Calculated properties

- CsCu2I3 (space group Cmcm): revPBE+D3 lattice constant a 10.354 Å, lattice constant b 12.986 Å, lattice constant c 5.964 Å [measured: a = 10.505, b = 13.147, c = 6.072 Å (diffraction, on the paper's own axes)]
- TlAsSe2 (space group P21/c): RPBE (remark: it relaxed far from the starting structure) lattice constant a 6.779 Å, lattice constant b 30.912 Å, lattice constant c 13.623 Å, cell angle β 111.75 degrees